Within r2SCAN, MnNiSeTe (11-20) (#156) (7.8 Å thick) (remark: doubtful) is found to have a DOS within ~0.2 eV of E_F of 0.328 states/eV per atom, a spin polarisation near the Fermi level of 69.24 % and a maximum spin magnetic moment on a single atom of 4.144 Bohr magnetons.
In the lab, ZrSi2 (Cmcm) shows a work function of 3.95 eV. The (001) surface of ZrSi2 (Fddd) (4.5 Å film) was studied in PBE, where its electron work function equals 3.62 eV.
A neutral Si-on-N antisite (next to 3 Si) in Ge3Si3N8 (P-6) (28-atom cell) was studied in optB86b-vdW, where its calculated widest band gap in the vicinity of the Fermi level equals 1.097 eV and its calculated HOMO-LUMO energy gap ΔE_HL equals 0.000 eV.
A two-dimensional structure of WSSe (#8) (thickness of 2 layers) was studied in PET-MAD-S 1.6+D3(BJ) (machine-learned potential), where its cleavage energy E_cl equals 0.48 J m-2.
Within WC, substitutional P on the O site in Ba2CuO2Se (#123) (1 out of 8) (remark: doubtful) is found to have a DOS within ~0.4 eV of E_F of 0.318 states/eV per atom.
Within PBEsol, substitutional As on the Si site (site 4 of 5) in Sn5Ge2Si5 (#25) (1 out of 10) is found to have a substitutional energy of 0.15 eV.
InGa2P2As (100) (#44) (8.1 Å thick) was studied in PBE+D4, where its conduction band minimum below the vacuum level equals 3.92 eV.
Within PBEsol, the (010) surface of CdZnO2 (Pmn21) (6.1 Å film) is found to have a VBM depth below vacuum of 5.71 eV.
AlCu (11-20) (#166) (6.9 Å thick) was studied in PBEsol, where its average distance from each atom to its closest neighbor equals 2.528 Å, its film thickness (nucleus to nucleus) equals 5.602 Å and its separation of the closest pair of atoms equals 2.457 Å.
AuCdSn2 (P-3m1) was studied in PBE, where its DOS within ~0.2 eV of E_F equals 0.338 states/eV per atom and its mean magnitude of the group velocity on the Fermi surface equals 8.880 10⁵ m/s.
HfVO4 (001) (#4) (14.9 Å thick) was studied in vdW-DF-cx, where its net magnetization equals 0.17 μB/atom.
gold (111) (#225) (21.2 Å thick) was studied in r2SCAN+D3(BJ), where its DOS within ~0.2 eV of E_F equals 0.281 states/eV per atom.
Within PET-MAD-S 1.6 (machine-learned potential), γ-TiCu (100) (#129) (4.7 Å thick) is found to have an E_surf of 2.33 J m-2.
Ca4HfZr3S12 (Pm) was studied in r2SCAN (remark: doubtful: it includes the strain energy of another functional's geometry), where its mixing enthalpy with respect to Pnma CaZrS3 and Pnma CaHfS3 equals 0.097 meV atom⁻¹.
As measured, bulk SnS2 (P-3m1) has a band gap of 2.34 eV (indirect absorption edge at 5-300 K). The (001) surface of SnS2 (Fd-3m) (5.3 Å film) was studied in r2SCAN, where its calculated bandgap equals 1.62 eV.
Within PBE, the (100) surface of LaPd2Al2 (P4/nmm) (8.8 Å film) (remark: doubtful: it includes the strain energy of another functional's geometry) is found to have an E_surf of 1.19 J m-2.
The neutral Cu interstitial in chromium(II,III) fluoride (#15) (periodic cell with 28 atoms) was studied in r2SCAN+rVV10, where its total magnetization of the cell equals 29 Bohr magnetons and its maximum spin magnetic moment on a single atom equals 3.063 Bohr magnetons.
Within PBEsol, Mn substituting for Mo in W2MoSi6 (C222) (1 in 4) is found to have a total magnetization of the cell of 1 Bohr magnetons and a maximum spin magnetic moment on a single atom of 1.035 Bohr magnetons.
TaNb2Se6 (#12) was studied in PBE+D3(BJ), where its average spacing between neighboring layers equals 6.102 Å.
Pb2Si3C5 (#5) was studied in r2SCAN+rVV10, where its calculated bandgap equals 1.91 eV.
NbMoReS6 (#8) was studied in PET-MAD-S 1.6+D3(BJ) (machine-learned potential), where its heat of formation equals -1.02 eV/atom.
Within PBEsol, a neutral As-on-Sb antisite defect (site 2 of 2) in ordered InAs0.5Sb0.5 (#160) (pure-element reservoirs, 32-atom supercell) is found to have a ΔE_f of -0.25 eV.
Within PBEsol, LaScTa2O8 (#21) is found to have a mean interatomic distance between lanthanum and its 6 nearest neighbouring atoms of 2.378 Å.
Within rVV10, a two-dimensional structure of V2MoO8 (#8) (thickness of 2 layers) is found to have a reciprocal of the direction-averaged inverse hole effective mass of 8.184 m₀.